{"formula": "PaTaO5", "sg": "Pbcm", "xc": "r2SCAN with independent particles and HSE06's gap, at long wavelengths", "Δn(ω→0) in the IPA": 0.111, "index of refraction n(λ → ∞) at the independent-particle level": 2.08}
{"formula": "Cu3Mo2O8(OH)2", "sg": "P-1", "xc": "r2SCAN+U with independent particles and r2SCAN+U's gap, at long wavelengths", "Δn(ω→0) in the IPA": 0.094, "index of refraction n(λ → ∞) at the independent-particle level": 2.10, "experiment": "Cu3Mo2O8(OH)2 (lindgrenite, P21/c): refractive index = 2.002 (at 589 nm)"}
{"formula": "3R-MoS2", "sg": "R3m", "xc": "r2SCAN with independent particles and HSE06's gap, at long wavelengths", "Δn(ω→0) in the IPA": 0.800, "index of refraction n(λ → ∞) at the independent-particle level": 3.47, "experiment": "refractive index = 4.12 (3-layer polytype, at 1520 nm, in the basal plane, s-SNOM imaging of waveguide modes); MoS2 (layered, uniaxial, P63/mmc): size of the birefringence = 1.34 (at 1550 nm, optically negative, spectroscopic ellipsometry)"}
{"formula": "In2AlN3", "sg": "Cmc21", "xc": "r2SCAN+rVV10 with independent particles and HSE06's gap, at long wavelengths", "Δn(ω→0) in the IPA": 0.008, "index of refraction n(λ → ∞) at the independent-particle level": 2.35}
{"formula": "calcite-type AlBO3", "xc": "r2SCAN with independent particles and HSE06's gap, at long wavelengths", "Δn(ω→0) in the IPA": 0.065, "index of refraction n(λ → ∞) at the independent-particle level": 1.71}